First-principles data

Mg4(NO3)(OH)5F2 (space group P1) by r²SCAN+rVV10 → volume 11.3 Å³/atom
GaAl (space group P-3m1) by r²SCAN → volume 16.8 Å³/atom
CuPdTe (space group Pnma) by r²SCAN → volume 18.4 Å³/atom
La4Sn2O (space group I4/mmm) by r²SCAN → volume 30.1 Å³/atom
AcNb2O6 (space group P4/mmm) by r²SCAN → volume 14.3 Å³/atom
zinc antimonite (space group P21/c) by r²SCAN+rVV10 → volume 15.3 Å³/atom [measured: ZnSb2O4 (P42/mbc): volume 15.28 Å³/atom (diffraction)]
Zr6Re2Os (space group Cmcm) by r²SCAN → volume 19.6 Å³/atom
NaAgIn2Se4 (space group R-3m) by r²SCAN → volume 23.3 Å³/atom
Mg6As3P (space group P-3m1) by r²SCAN+rVV10 → volume 20.6 Å³/atom
SrTa2N4 (space group Pnma) by HSE06 → volume 12.4 Å³/atom
VWN2 (space group Pbcm) by r²SCAN → volume 9.8 Å³/atom
Mn2CuBi2 (space group P-6m2) by r²SCAN → volume 21.4 Å³/atom
plutonium diboride (space group P6/mmm) by r²SCAN → volume 11.8 Å³/atom [measured: volume 11.38 Å³/atom (diffraction)]
B9C2N9 (space group P1) by rev-vdW-DF2 → volume 8.9 Å³/atom
carborundum (space group R-3m) by r²SCAN → volume 10.5 Å³/atom [measured: SiC (R3m): volume 10.36 Å³/atom (diffraction)]
PrTaO4 (space group C2/c) by HSE06 → volume 13.5 Å³/atom